Ru3Pt in R-3m was studied in GGA-PBEsol, where its lattice constant a equals 2.684 Å, its lattice constant c equals 26.49 Å, its density equals 15.03 g/cm³, its mean distance to the nearest neighbour equals 2.645 Å, its shortest distance from Pt to its first shell of neighbours equals 2.684 Å and its longest distance from Pt to its first shell of neighbours equals 2.763 Å.
PbBaCs2I6 in P4/mmm was studied in GGA-PBE, where its lattice constant a equals 6.594 Å, its lattice constant c equals 13.17 Å, its density equals 3.977 g/cm³ and its mean distance to the nearest neighbour equals 3.498 Å.
RuCoNiSi6 in P3m1 (at 4.5 GPa) was studied in GGA-PBEsol, where its lattice constant a equals 3.789 Å, its lattice constant c equals 9.454 Å, its density equals 5.469 g/cm³ and its mean distance to the nearest neighbour equals 2.296 Å.
Within GGA-PBEsol, ordered Cd0.4Zn0.6S in R3m (under biaxial strain of +3.6% in the (0001) plane) is found to have a lattice constant a of 4.047 Å, a lattice constant c of 47.27 Å, a density of 4.320 g/cm³, a mean distance to the nearest neighbour of 2.379 Å, a shortest distance from S to its first shell of neighbours of 2.318 Å and a longest distance from S to its first shell of neighbours of 2.527 Å.
Al5Cu3Pt2 in P4/mmm was studied in GGA-PBE, where its lattice constant a equals 3.143 Å, its lattice constant c equals 14.19 Å, its density equals 8.478 g/cm³, its mean distance to the nearest neighbour equals 2.622 Å, its shortest distance from Pt to its first shell of neighbours equals 2.642 Å and its longest distance from Pt to its first shell of neighbours equals 3.143 Å.
β-FeB in Pnma (under biaxial strain of +2% in the (001) plane) was studied in GGA-PBE, where its lattice constant a equals 5.552 Å, its lattice constant b equals 3.007 Å, its lattice constant c equals 3.948 Å, its density equals 6.717 g/cm³, its mean distance to the nearest neighbour equals 1.970 Å and its shortest distance from B to its first shell of neighbours equals 1.808 Å. When FeB (Pnma) is measured, a = 5.51, b = 2.95, c = 4.06 Å (powder, room-temperature XRD, on the paper's own axes). When unstrained FeB (Pnma) is measured, the density is 6.75 g/cm³.
Ga3ScO6 in Cm (under biaxial strain of +3% in the (001) plane) was studied in r²SCAN, where its lattice constant a equals 11.50 Å, its lattice constant b equals 3.147 Å, its lattice constant c equals 6.399 Å, its density equals 5.257 g/cm³, its mean distance to the nearest neighbour equals 1.912 Å and its shortest distance from O to its first shell of neighbours equals 1.844 Å.
Within r²SCAN, V4BiLiO12 in P-1 (under 10 GPa) is found to have a lattice constant a of 4.892 Å, a lattice constant b of 6.567 Å, a lattice constant c of 6.971 Å, a density of 5.226 g/cm³, a mean distance to the nearest neighbour of 1.761 Å and a shortest distance from Li to its first shell of neighbours of 2.078 Å.
Nb2TiHfN4 in P2/m (under biaxial strain of +1.5% in the (001) plane) was studied in GGA-PBEsol, where its lattice constant a equals 5.407 Å, its lattice constant b equals 3.132 Å, its lattice constant c equals 5.322 Å, its density equals 9.173 g/cm³, its mean distance to the nearest neighbour equals 2.174 Å and its shortest distance from Hf to its first shell of neighbours equals 2.192 Å.
Within LDA, Si2CO6 in C2 (under 4 GPa) is found to have a lattice constant a of 7.358 Å, a lattice constant b of 4.718 Å, a lattice constant c of 4.989 Å, a density of 3.149 g/cm³, a mean distance to the nearest neighbour of 1.474 Å and a shortest distance from C to its first shell of neighbours of 1.373 Å.
ordered Mg0.75Cd0.25O in Pm-3m (under 1.5 GPa) was studied in GGA-PBEsol, where its lattice constant a equals 4.382 Å, its density equals 4.922 g/cm³, its mean distance to the nearest neighbour equals 2.191 Å, its shortest distance from Mg to its first shell of neighbours equals 2.191 Å, its longest distance from Mg to its first shell of neighbours equals 2.191 Å and its change in volume equals -0.943 %.
BiSbSeTe2 in C2/m (C2/m ordered phase, 56% dissimilar pairs) was studied in PBE+D3(BJ), where its lattice constant a equals 19.80 Å, its lattice constant b equals 4.235 Å, its lattice constant c equals 7.347 Å, its density equals 7.224 g/cm³, its mean distance to the nearest neighbour equals 2.991 Å and its β of the conventional cell equals 97.08 °.
Within GGA-PBEsol, CoCuAl2 in P4/mmm is found to have a lattice constant a of 2.841 Å, a lattice constant c of 5.975 Å, a density of 6.076 g/cm³, a mean distance to the nearest neighbour of 2.477 Å, a shortest distance from Al to its first shell of neighbours of 2.450 Å and a longest distance from Al to its first shell of neighbours of 2.841 Å.
Within GGA-PBE, tetragonal HfSrO3 in I4/mcm (under biaxial strain of -1.6% in the (001) plane) is found to have a lattice constant a of 5.686 Å, a lattice constant c of 8.397 Å, a density of 7.684 g/cm³, a mean distance to the nearest neighbour of 2.179 Å, a shortest distance from O to its first shell of neighbours of 2.063 Å and a longest distance from O to its first shell of neighbours of 2.099 Å. When unstrained HfSrO3 (orthorhombic perovskite, Pnma) is measured, the density is 7.6 g/cm³.
Within GGA-PBEsol, rock-salt SnTe in Fm-3m is found to have a lattice constant a of 6.286 Å, a density of 6.586 g/cm³, a mean distance to the nearest neighbour of 3.143 Å, a shortest distance from Te to its first shell of neighbours of 3.143 Å and a longest distance from Te to its first shell of neighbours of 3.143 Å. Measurements on it find a = 6.327 Å (NaCl type, 300 K, Sn-saturated) and a density of 6.45 g/cm³ (298 K).
Within GGA-PBEsol, FeCo2Ni3 in C2/m is found to have a lattice constant a of 7.893 Å, a lattice constant b of 3.443 Å, a lattice constant c of 4.951 Å, a density of 9.184 g/cm³, a mean distance to the nearest neighbour of 2.428 Å and a β of the conventional cell of 109.9 °.
Within rev-vdW-DF2, TiSn2S3Se3 in P3m1 (at 0.5 GPa) is found to have a lattice constant a of 3.662 Å, a lattice constant c of 17.67 Å, a density of 5.004 g/cm³, a mean distance to the nearest neighbour of 2.598 Å and a mean distance from the Ti site to its 6 nearest neighbours of 2.586 Å.
Fe5Li4Sb3O16 in P1 was studied in PBE+U, where its lattice constant a equals 6.115 Å, its lattice constant b equals 6.132 Å and its lattice constant c equals 9.815 Å.
Zn2BeS2Se in P3m1 was studied in GGA-PBE, where its lattice constant a equals 3.789 Å, its lattice constant c equals 9.342 Å, its density equals 4.044 g/cm³ and its mean distance to the nearest neighbour equals 2.257 Å.
Within GGA-PBE, Zn2CuAg in P4/mmm is found to have a lattice constant a of 3.015 Å, a lattice constant c of 6.427 Å, a density of 8.588 g/cm³, a mean distance to the nearest neighbour of 2.621 Å, a shortest distance from Zn to its first shell of neighbours of 2.569 Å and a longest distance from Zn to its first shell of neighbours of 3.015 Å.
Al6CoRh3Ru2 in Pmmm (uniaxial [001] strain of -1%) was studied in GGA-PBE, where its lattice constant a equals 3.008 Å, its lattice constant b equals 4.209 Å, its lattice constant c equals 12.48 Å, its density equals 7.692 g/cm³, its mean distance to the nearest neighbour equals 2.548 Å and its shortest distance from Rh to its first shell of neighbours equals 2.506 Å.
24R-SiC (under biaxial strain of +1.5% in the (0001) plane) was studied in GGA-PBEsol, where its lattice constant a equals 3.127 Å, its lattice constant c equals 60.26 Å, its density equals 3.131 g/cm³, its mean distance to the nearest neighbour equals 1.893 Å, its shortest distance from C to its first shell of neighbours equals 1.892 Å and its longest distance from C to its first shell of neighbours equals 1.910 Å. In experiments on unstrained SiC (21R, R3m), a = 3.08, c = 52.89 Å. In experiments on unstrained SiC (phase not stated), the density is 3.16 g/cm³ (ceramic, 293 K, sintered).
CrSb2 in Fdd2 was studied in GGA-PBE, where its lattice constant a equals 12.05 Å, its lattice constant b equals 13.83 Å, its lattice constant c equals 6.640 Å, its density equals 7.098 g/cm³ and its mean distance to the nearest neighbour equals 2.699 Å. In experiments on CrSb2 (loellingite, Pnnm), the density is 7.25 g/cm³ (80 K).
MoSSe in P-6m2 was studied in PBE+D3(BJ), where its lattice constant a equals 3.211 Å, its lattice constant c equals 12.41 Å, its density equals 6.205 g/cm³, its mean distance to the nearest neighbour equals 2.464 Å, its shortest distance from Se to its first shell of neighbours equals 2.514 Å and its longest distance from Se to its first shell of neighbours equals 2.514 Å.